First-principles data

compound, space group, system, theory, remark, result, experiment
alpha-cristobalite SiO2, P41212, -, DFT-PBE, -, energy of formation -2.70 eV/atom, "formation enthalpy = -909.5 kJ/mol (α-cristobalite, 298 K)"
monoclinic In4 S5 Se1, C2, "neutral antisite S on the Se sublattice (S_Se), 40-atom cell, chemical potentials of the pure elements", DFT-PBEsol, doubtful: it includes the strain energy of another functional's geometry, defect formation energy -0.17 eV, -
rhombohedral Ge1 Sb2 Se2 Te2, R3m, -, DFT (LDA), -, lowest optical phonon at the zone centre (negative if imaginary) 40.79 cm⁻¹, -
SnSi5, Cm, "C substituting for Sn, 1 in 5", DFT-PBEsol, -, lattice constant a 6.725 Å; lattice constant b 11.66 Å; lattice constant c 3.888 Å; mean distance from the doped site to its 4 nearest neighbours 1.996 Å; change in volume per atom -6.113 %, -
hexagonal tungsten carbide(11-20) slab, P-6m2, 7.3 Å thick layer, DFT-PBE, -, surface energy 3.77 J/m2, WC (P-6m2): mean surface energy = 2.8 J/m²
tetragonal Ba1 Cl4 F4 Sr3, I4mm, -, PBE+SOC, doubtful: it includes the strain energy of another functional's geometry, energy of mixing from BaFCl and SrFCl in the P4/nmm structure 10.02 meV/atom, -
monoclinic Al5 In3 P8, Cm, "neutral antisite In on the P sublattice (In_P) (site 6 of 8), 32 atoms per supercell", DFT-r2SCAN, doubtful, net spin moment of the cell 0.222 μB; largest spin moment on one atom 0.019 μB, -
hexagonal Al1 Ga2 N3, P63mc, "neutral Ga vacancy defect (Vac_Ga) (site 2 of 2), 48 atoms per supercell", DFT-r2SCAN, -, computed widest gap near the Fermi level 0.958 eV; computed gap between filled and empty levels 0.571 eV, "Al1 Ga2 N3 (alloy, P63mc): band gap = 4.09 eV (film, photoluminescence peak)"
cubic Ba1 Ca1(110) slab, Pm-3m, 9.8 Å thick layer, WC, -, surface energy 0.60 J/m2, -
Li7Sn2, Cmmm, -, DFT-r2SCAN, -, density of states within about 0.4 eV of the Fermi level 0.142 states/eV per atom, -
monoclinic Ga1 In2 N6 Sc3, C2, -, DFT-PBE, doubtful, mean electron mass 0.22 m_e, -
trigonal Mg1 S1 Se1 Zn1, P3m1, -, DFT-PBEsol, -, computed widest gap near the Fermi level 1.630 eV; computed gap between filled and empty levels 1.630 eV, -
Cu3Ni5, I4/mmm, -, DFT-PBE, -, elastic constant C44 104.5 GPa; largest spin moment on one atom 0.430 μB; Poisson's ratio (Hill average) 0.325, -
orthorhombic lead iodide, Cmce, -, rSCAN, -, hole mass (harmonic mean over directions) 0.816 m_e, -
orthorhombic C1 N3 Ti8, C222, -, DFT-PBEsol, -, density of states within about 0.4 eV of the Fermi level 0.503 states/eV per atom, -
rhombohedral K1 O2 Sc1, R-3m, -, DFT-PBEsol, -, computed band gap 3.59 eV, -